Simulation summary

Compound; Symmetry; Case; Theory; Remark; Calculated bandgap energy [eV]; lab value
zinc-blende GaSb; F-43m; -; hybrid DFT (HSE06); -; 0.80; band gap 0.68 eV (zinc-blende, direct)
Hf-In-Tl compound HfIn₂Tl; I4̄m2; -; hybrid DFT (HSE06); -; 0.00; -
cesium tin mercury bromide Cs₂SnHgBr₆; R3̄; -; hybrid DFT (HSE06); -; 0.68; -
cesium bromide CsBr; P6₃/mmc; wurtzite-type initial configuration; DD-r²SCANH; -; 7.43; CsBr (Pm-3m): band gap 7.18 eV
Li2RbPSe3S; Cm; -; hybrid DFT (HSE06); -; 2.69; -
Ca-Zn-In compound CaZnIn₅; P4/mmm; -; DFT (r2SCAN); -; 0.00; -
K₅AgO₂Po; P4/mmm; -; hybrid DFT (HSE06); -; 2.36; -
Pb₄SSe₂Te; P4/mmm; (001) biaxial strain, ε = +1%; WC; -; 0.15; -
Ni-Cu-Al compound NiCuAl₂; Fm3̄m; -; HSE12s; -; 0.00; -
half-Heusler TiPtGe; F-43m; -; DFT (PBEsol); -; 0.89; -
zirconium ruthenium silicide Zr₂RuSi₂; Immm; uniaxial [001] strain of -1%; hybrid DFT (HSE06); -; 0.00; -
MgBeSn₂P₂As₂; P1; -; DFT (PBEsol); -; 0.74; -
Rb₂AsBr₅; I4mm; -; hybrid DFT (HSE06); -; 3.40; -
SrBrI; C2/m; -; DD-RSH-CAM; -; 6.52; SrBrI (Pnma): optical gap 5.7 eV (78 K)
SnSi₄Ge₅; Imm2; -; DFT (PBEsol); -; 0.17; -
HfSn₄S₆Se₄; P3m1; -; SOGGA; -; 0.21; -
full-Heusler TiRu₂Si; -; -; r²SCAN+SOC; doubtful: the gap is so narrow that the bands may be crossed or inverted; 0.09; band gap 0.24 eV (polycrystal)
HfZrCN; I41md; -; hybrid DFT (HSE06); -; 0.00; -
Ga4BSb5; I-4m2; -; MGGAC; -; 0.53; -
pyroxene-type BiGaO₃; -; uniaxial [001] strain of +2.4%; hybrid DFT (HSE06); -; 3.16; -
Sr-Pt-Hg compound SrPt₂Hg₃; P6/mmm; shear strain of +2.25% between the [0001] and [112̄0] directions; DFT (PBEsol); -; 0.00; -
NaZnAs; P63/mmc; -; hybrid DFT (HSE06); -; 1.32; -
MgGa2Se4; R-3m; -; r²SCAN+D3(BJ); -; 0.83; band gap 2.2 eV (290 K, optical absorption)
IrAg7; Fm-3m; +1.5% biaxial strain in the (001) plane; hybrid DFT (HSE06); -; 0.00; -
chromium arsenide CrAs₂; Pnnm; -; hybrid DFT (HSE06); "not the ground state; doubtful: the cell isn't fully relaxed"; 0.00; -
cadmium mercury sulfide CdHgS₂; Pmc2₁; -; GW (G₀W₀@PBEsol); -; 0.78; -
Zn₂Hg₂SeS₃; P1; in the Zn₂Cd₂SeS₃ lattice; DD-r²SCANH; -; 1.47; -
TaNb₂Te₆H₃; Cm; -; rVV10; -; 0.97; -
magnesium oxide MgO; Fm3̄m; [111] axis strained by +1.5%, remaining dimensions unchanged; hybrid DFT (HSE06); -; 6.36; unstrained MgO (rock-salt, Fm-3m): band gap 7.8 eV (approximate)
Rb₂Li₂SSe; P4mm; -; RS-DDH; -; 4.34; -
Zr3TaC; Pm-3m; on the lattice of Ti3TaC; HISS; -; 0.00; -
scandium niobium selenide ScNbSe₄; P2/c; -; DFT (r2SCAN); -; 0.00; -